Simulation summary

compound	symmetry	system	functional	remark	result	experiment
FeSe	-	sheet	SevenNet-l3i5 (machine-learned potential)	-	formation energy per atom -0.2 eV atom⁻¹	-
ZrGe2SiO8	Cmmm	-	WC	doubtful: it includes the strain energy of another functional's geometry	formation energy per atom -2.3 eV atom⁻¹	-
SnPt₂S₂Te₃Se	-	2D form	r²SCAN	-	a-axis lattice constant 6.597 Å; cell length b 6.606 Å; mean NN distance 2.529 Å; z_max − z_min of the atomic positions 3.219 Å; shortest S–neighbor distance in the first coordination shell 2.401 Å; distance from S to its farthest first-shell neighbor 2.586 Å	-
Mg₂PbSe₂S	No. 36	-	MS2	-	m_h* (harmonic average over directions) 1.209 m_0	-
Ba₄Ti₃O₁₀	No. 64	at 9 GPa	GGA-PBEsol	-	atomic volume 13 Å³ per atom	-
YScAlN₃	No. 156	-	GGA-PBE	-	m_h* (harmonic average over directions) 0.423 m_0; shear modulus (VRH average) 109.7 GPa; aggregate Young's modulus Y (VRH) 276.0 GPa; single-crystal elastic constant C11 348.3 GPa; single-crystal elastic constant C12 126.7 GPa	-
W2Ge3C5	I-4m2	-	r²SCAN	-	density 8.628 g/cm^3; mean NN distance 1.990 Å; a-axis lattice constant 3.241 Å; unit cell dimension c 23.66 Å; average of the 4 shortest interatomic distances from the Ge site 1.987 Å	-
Ru₄GeC₃	No. 160	-	SevenNet-l3i5 (machine-learned potential)	-	shear modulus (VRH average) 20.52 GPa; aggregate Young's modulus Y (VRH) 58.76 GPa	-
In₂Al₅As₅Sb₂	No. 8	constrained to the Ga₂Al₅As₅Sb₂ lattice	LDA	-	density of states within about 0.4 eV of the Fermi energy 0.069 states/eV per atom	-
CuGaSSe	No. 25	constrained to the CuInSSe lattice	r²SCAN	-	mean NN distance 2.418 Å; average of the 4 shortest interatomic distances from the Ga site 2.467 Å	-
ordered Nb₀.₅Ta₀.₅C	No. 123	-	SevenNet-l3i5 (machine-learned potential)	-	single-crystal elastic constant C44 117.5 GPa; Poisson's ratio (Voigt–Reuss–Hill average) 0.277; v_L (polycrystal) 6.945 km/s; transverse sound velocity v_t of the polycrystalline aggregate 3.857 km/s; Θ_D (elastic) 569.3 K	-
kyanite (Al₂SiO₅)	No. 2	at 4.5 GPa	r²SCAN	-	distance from Si to its farthest first-shell neighbor 1.641 Å; dilatation ΔV/V -2.208 %	-
CoNi₃Ge₂Si₂	No. 99	-	PBE+rVV10L	-	density of states within about 0.2 eV of the Fermi energy 0.222 states/eV per atom	-
CdGe₂Cl₆	No. 164	-	LDA	-	single-crystal elastic constant C33 29.16 GPa; single-crystal elastic constant C44 8.76 GPa; Poisson's ratio (Voigt–Reuss–Hill average) 0.301	-
InS	No. 160	-	r2SCAN+D3(BJ)	-	density 4.623 g/cm^3; mean NN distance 2.521 Å; a-axis lattice constant 3.870 Å; unit cell dimension c 24.40 Å; average of the 3 shortest interatomic distances from the S site 2.521 Å	InS (Pnnm): density 5.18 g/cm³
Mo₄AlC₃	No. 194	+3% strain applied along the [112̄0] axis	r²SCAN	-	unit cell dimension c 23.15 Å; density 7.566 g/cm^3; mean NN distance 2.195 Å; shortest C–neighbor distance in the first coordination shell 2.043 Å; distance from C to its farthest first-shell neighbor 2.255 Å; mean transverse strain ε_trans -0.887 %	-
ordered HfSSe₀.₅Te₀.₅	No. 156	constrained to the Mo₂S₂SeTe lattice	GGA-PBE	-	density of states within about 0.2 eV of the Fermi energy 0.700 states/eV per atom	-
Bi₃InTe₆	-	2D form	HSE06@PBE	doubtful	conduction band minimum below the vacuum level 4.7 eV	-
Ag4FCl3	P4/mmm	-1% biaxial strain in the (110) plane	PBE+D3(BJ)	-	average electron effective mass 0.29 m_0	-
NaSbSeTe	-	2D form, uniaxial ε = +1.2% along the shortest lattice translation	HSEsol	-	conduction band minimum below the vacuum level 4.5 eV	-
Nb₂O₅	No. 59	+1% strain applied along the [001] axis	GGA-PBEsol	-	lowest optical-branch frequency at the BZ center (negative for an imaginary mode) 38.38 cm^-1	-
Ta₃VN₄O₄	No. 8	constrained to the Ta₃NbN₄O₄ lattice	r²SCAN	-	mean NN distance 1.903 Å; average of the 6 shortest interatomic distances from the V site 2.028 Å	-
CoSi	No. 198	constrained to the RhSi lattice	GGA-PBEsol	-	shear modulus (VRH average) 55.37 GPa; aggregate Young's modulus Y (VRH) 102.9 GPa; single-crystal elastic constant C11 77.20 GPa; single-crystal elastic constant C12 6.44 GPa; single-crystal elastic constant C44 74.77 GPa; Poisson's ratio (Voigt–Reuss–Hill average) -0.071	unstrained CoSi (P213): C11 345.3 GPa (single crystal, 300 K), C12 131.3 GPa (single crystal, 300 K), C44 115.9 GPa (single crystal, 300 K)
ZrSiTe	No. 129	-	PBE+D3(BJ)	-	atomic volume 21 Å³ per atom	volume 21.58 Å³/atom (diffraction)
InSbCl₃I₃	No. 143	-	PBE+D3(BJ)	doubtful	average electron effective mass 0.71 m_0	-
Ag4VO4	I-4	+1% biaxial strain in the (100) plane	GGA-PBEsol	-	atomic volume 14 Å³ per atom	-
GdY₃Ni₄Sb₄	No. 215	-	MACE-MPA-0 (machine-learned potential)	-	bulk elastic modulus 97 GPa	-
AlBN2	P-4m2	+2% biaxial strain in the (110) plane, other dimensions held	GGA-PBEsol	-	static dielectric constant κ 11	-
ordered Hf₀.₅Zr₀.₅O₂	No. 65	-	GW (G₀W₀@PBE)	-	theoretical VBM–CBM gap 5.3 eV	-
ordered Mg₀.₂₅Cd₀.₅Zn₀.₂₅Te	No. 6	at 3 GPa	r²SCAN	-	average electron effective mass 0.14 m_0	-
Sr₂MgGe₂O₇	No. 113	uniaxial ε_[001] = +1%, ε_⊥ = 0	r²SCAN	-	mean NN distance 1.906 Å; shortest O–neighbor distance in the first coordination shell 1.733 Å; distance from O to its farthest first-shell neighbor 1.941 Å	-
PbSnCdTe3	I4mm	-	r²SCAN	-	density of states within about 0.2 eV of the Fermi energy 0.113 states/eV per atom	-